Simulation summary

Q: What does DFT-r2SCAN give for rhombohedral MgCO₃ (R32)?
A: The static dielectric constant κ is 7.1.
Experiment gives MgCO3 (R-3c) a static permittivity of 8.1 (291 K, at 0.2 MHz).

Task: estimate the DFT-r2SCAN result for Na2PtSe2 (Cmc21).
Answer: static dielectric constant κ 11.9

Task: estimate the DFT-r2SCAN result for MgB2C2 (I4/mcm).
Answer: static dielectric constant κ 30.3

Task: estimate the r²SCAN+rVV10 result for monoclinic LiCuO₂ (P2₁/c).
Answer: static dielectric constant κ 16.3

Q: What does DFT-r2SCAN give for tetragonal InVO₄ (I4₁/amd)?
A: The static dielectric constant κ is 20.2.

Q: What does DFT-r2SCAN give for tetragonal CsAuO (I4/mmm)?
A: The static dielectric constant κ is 7.3.

Q: What does r²SCAN+rVV10 give for orthorhombic La₂Te₂S (Cmc2₁)?
A: The static dielectric constant κ is 16.3.

Q: What does DFT-r2SCAN give for KCuSe (P63/mmc)?
A: The static dielectric constant κ is 9.5.

Q: What does r²SCAN+D4 give for As2Te3O11 (P-1)?
A: The static dielectric constant κ is 16.8.

Q: What does r²SCAN+rVV10 give for NaNbBr3Cl5 (P1)?
A: The static dielectric constant κ is 12.8.

Q: What does r²SCAN+rVV10 give for BaZn2Cl6 (P2)?
A: The static dielectric constant κ is 6.2.

Task: estimate the DFT-r2SCAN result for NdAlO3 (R-3c).
Answer: static dielectric constant κ 23.5
In the lab, it shows a static permittivity of 21.9 (powder, dielectric measurement at 5 MHz).

Task: estimate the r²SCAN+rVV10 result for tetragonal Li₆ZnO₄ (P4₂/nmc).
Answer: static dielectric constant κ 8.2

Q: What does DFT-r2SCAN give for K2CaZrO4 (C2/m)?
A: The static dielectric constant κ is 18.1.

Q: What does DFT-HSE06 give for rhombohedral SrHgO₂ (R-3m)?
A: The static dielectric constant κ is 6.8.

Q: What does r²SCAN+rVV10 give for cadmium thiogallate (CdGa₂S₄)?
A: The static dielectric constant κ is 8.7.
As measured, it has a static permittivity of 12.3 (in the basal plane, 300 K).

Q: What does DFT-r2SCAN give for Sr2AlHO3 (I4mm)?
A: The static dielectric constant κ is 11.2.

Q: What does r²SCAN+rVV10 give for SbOI (Pnma)?
A: The static dielectric constant κ is 47.6.

Q: What does DFT-r2SCAN give for monoclinic InSbS₂ (Pc)?
A: The static dielectric constant κ is 29.3.

Q: What does DFT-PBEsol give for monoclinic Sr₂ScVO₆ (C2/m)?
A: The static dielectric constant κ is 170.9.

Task: estimate the r²SCAN+rVV10 result for monoclinic Ac₂O₂(C₄O₄) (C2/m).
Answer: static dielectric constant κ 10.5

Task: estimate the r²SCAN+rVV10 result for orthorhombic Rb₃AsO₄ (Pnma).
Answer: static dielectric constant κ 6.4

Q: What does r²SCAN+rVV10 give for Na2ZnBr4 (I-42m)?
A: The static dielectric constant κ is 4.8.

Q: What does r²SCAN+rVV10 give for K3TaSe2S2 (Fmm2)?
A: The static dielectric constant κ is 7.0.

Q: What does r²SCAN+rVV10 give for monoclinic Pb₂OS (P2₁/m)?
A: The static dielectric constant κ is 35.8.

Task: estimate the r²SCAN+rVV10 result for rhombohedral Li₄ZnAs₂ (R3m).
Answer: static dielectric constant κ 18.0

Task: estimate the DFT-r2SCAN result for BiGeSbO6 (P312).
Answer: static dielectric constant κ 24.6

Task: estimate the DFT-r2SCAN result for orthorhombic ZrGeO₄ (Cmmm).
Answer: static dielectric constant κ 23.3

Q: What does r²SCAN+rVV10 give for rhombohedral SrBi₂Te₄ (R-3m)?
A: The static dielectric constant κ is 36.0.

Q: What does DFT-r2SCAN give for monoclinic NaLiTeO₄ (P2/m)?
A: The static dielectric constant κ is 8.5.

Task: estimate the DFT-r2SCAN result for monoclinic Nb₂O₅ (C2).
Answer: static dielectric constant κ 39.8
In experiments on Nb2O5 (amorphous), the static permittivity is 40.

Task: estimate the r²SCAN+rVV10 result for monoclinic Cs₂Te₂S (P2₁).
Answer: static dielectric constant κ 9.1